Calculations on Pd5AgP2 [Immm] with r²SCAN yield a Pd 4d partial density of states at the Fermi level per eV per Pd atom of 0.29, an Ag 4d partial density of states at the Fermi level per eV per Ag atom of 0.041 and a P 3p partial density of states at the Fermi level per eV per P atom of 0.53.
In experiments on RbClO3 (R3m), the refractive index is 1.572 (powder, at 589 nm, in the basal plane, grain immersion in white light) and the refractive index is 1.484 (at 589 nm, along c). Calculations on RbClO3 [R3m] with r2SCAN shifted to the HSE06 gap yield a refractive index at 589 nm (E ⊥ c) of 1.68 and a c-axis refractive index at 589 nm of 1.51.
With r²SCAN, we obtain for Cu2IrNi [C2/m] a N(E_F) of 0.76 per eV per atom.
With r²SCAN, we obtain for Cs2BaOsO6 [Fm-3m] a B/G ratio of 2.19, a longitudinal speed of sound of 4.24 km/s, a transverse sound velocity of 2.26 km/s, an average sound velocity of 2.52 km/s, a characteristic Debye temperature Θ of 285 K and a κ_L,min of 0.70 W/mK.
With r²SCAN, we obtain for GaIrCa [Pnma] a 5d orbital population per Ir atom (occupied states) of 8.4, an occupied Ir 5d band center relative to the Fermi level of -2.36 eV, a 4s orbital population per Ga atom (occupied states) of 1.4, an occupied Ga 4s band center relative to the Fermi level of -6.84 eV, a 4p orbital population per Ga atom (occupied states) of 2.3 and an occupied Ga 4p band center relative to the Fermi level of -3.17 eV.
With r2SCAN+rVV10, we obtain for RhAgRb2Br6 [P-3m1] a ΔH_f of -1.11 eV atom⁻¹.
With r2SCAN+rVV10, we obtain for C16H13N3S [P-1] a mean atoms-in-molecules (AIM) basin volume for C of 9.9 Å^3, a mean atoms-in-molecules (AIM) basin volume for H of 5.9 Å^3, a mean atoms-in-molecules (AIM) basin volume for N of 20.1 Å^3 and a mean atoms-in-molecules (AIM) basin volume for S of 26.2 Å^3.
Calculations on IrNi3Cr [P21/m] with r²SCAN yield a mean atomic volume of 11.8 Å^3/atom.
With r²SCAN, we obtain for InY2Ge [P21/m] a mean Bader charge on yttrium atoms of 1.56 e, a mean Bader charge on indium atoms of -1.33 e and a mean Bader charge on germanium atoms of -1.78 e.
With r²SCAN, we obtain for ZrCu4S4 [I-42m] a mean atomic volume of 18.4 Å^3/atom.
With r²SCAN, we obtain for GeO2 [Ama2] a mean Bader charge on germanium atoms of 2.55 e and a mean Bader charge on oxygen atoms of -1.27 e.
With r2SCAN+rVV10, we obtain for InRb3Br4 [I4/mmm] an occupied Br 4p band center relative to the valence band maximum of -2.27 eV.
Calculations on Yb2TeO6 [P321] with r²SCAN yield an energy separation between the spin-up and spin-down valence band maxima of 0.44 eV and a CBM offset between the two spin channels of 2.80 eV.
With r2SCAN+U, we obtain for NpBaCs2F8 [I-4m2] a mean atoms-in-molecules (AIM) basin volume for Cs of 33.6 Å^3, a mean atoms-in-molecules (AIM) basin volume for Ba of 25.8 Å^3, a mean atoms-in-molecules (AIM) basin volume for Np of 16.0 Å^3 and a mean atoms-in-molecules (AIM) basin volume for F of 15.7 Å^3.
With r²SCAN, we obtain for SrAlOsO5 [C2/c] a hole effective mass along c of 0.79 m_0, a hole effective mass perpendicular to the bc plane of 15 m_0 and a hole effective mass along the b axis of 32 m_0.
Calculations on ZnMn4F10 [R-3m] with HSE yield a largest sphere-integrated Mn moment magnitude of 4.40 Bohr magnetons.
Calculations on Ta2Rb3AsS11 [Cc] with r2SCAN+rVV10 yield a C44 of 10.2 GPa, a C55 of 13.7 GPa, a C66 of 14.0 GPa, a C15 of -6.3 GPa, a C25 of -1.9 GPa and a C35 of -2.1 GPa.
With r²SCAN, we obtain for AlCoFeGe [F-43m] a d ln M/d ln V of 4.92 and a bulk modulus (K) of 168 GPa.
Calculations on Rh2Hf2Mg [P4/mbm] with r²SCAN yield a volume-normalized absorption cross section of a small nanosphere in water (400–700 nm) of 15 μm²/μm³ and a volume-normalized absorption cross section of a small nanosphere in water (700–1350 nm) of 7.9 μm²/μm³.
Calculations on MnCa2N2 [C2/m] with r²SCAN yield a band gap pressure coefficient of 30.8 meV/GPa, a calculated band gap volume deformation potential of -2.59 eV, a calculated hydrostatic deformation potential of the lowest direct gap (dE/d ln V) of -2.59 eV, a d ln M/d ln V of 0.97 and a bulk modulus (K) of 84.1 GPa.
With r²SCAN, we obtain for Sn6In5 [C2/m] a N(E_F) of 0.42 per eV per atom.
With r²SCAN, we obtain for Ti2GeN [P63/mmc] a CIE L* of 78, a CIELAB a* of -3, a colour coordinate b* of 4 and a CIELAB chroma of 5.
With r2SCAN+rVV10, we obtain for C14H26AuF6N10Ni2O4P [P-1] a magnitude of the Ni spin magnetic moment with spin-orbit coupling of 1.60 Bohr magnetons.
Calculations on Tl3AgI5 [P-62c] with r2SCAN+rVV10 yield an occupied I 5p band center relative to the valence band maximum of -1.89 eV.
Calculations on C18H14N2O3S [P-1] with r2SCAN + SOC yield an energy separation of the spin-split valence bands of 0.00 meV, a spin-splitting coefficient α_VB of 0.00 eV Å, a CB spin splitting of 0.00 meV and a conduction band spin splitting parameter α_c of 0.00 eV Å.
With r²SCAN, we obtain for TaMgCa2O6 [P21/c] a magnetisation μ_0M of 0.097 T and a DOS spin polarization at E_F of -100 %.
Calculations on hexagonal InFeO3 with r2SCAN+U yield a shear modulus of 74.6 GPa, a modulus of elasticity of 198 GPa, a lateral contraction ratio ν of 0.32, a D_calc of 6.14 g cm⁻³, a bulk modulus (K) of 187 GPa and an elastic anisotropy index Aᵁ of 0.16.
Calculations on Al2Ga8In [C2/m] with r²SCAN yield a bulk resistivity times mean free path along the axis where the product is largest of 12.5 ×10⁻¹⁶ Ω m².
Calculations on VAl2Cl8 [C2/c] with r2SCAN+U+rVV10 yield an effective electron mass in the b direction of 4.9 m_0.
With r²SCAN, we obtain for TbRu3B2 [P6/mmm] a volume-normalized absorption cross section of a small nanosphere in water (400–700 nm) of 17 μm²/μm³ and a volume-normalized absorption cross section of a small nanosphere in water (700–1350 nm) of 4.5 μm²/μm³.
With r²SCAN, we obtain for ZnAu2RhSc4 [R-3m] a real part of the dielectric function at 633 nm of -2.9 and an imaginary part of the dielectric constant at a wavelength of 633 nm of 9.2.
Calculations on Tl3Ni2F7 [Cmmm] with r2SCAN+U+rVV10 yield a T_N of 111 K, a MFA critical temperature T_c of 209 K, a Weiss constant θ of -219 K, a spin-wave bandwidth of 54 meV and a maximum magnon velocity v_max of 22 km/s.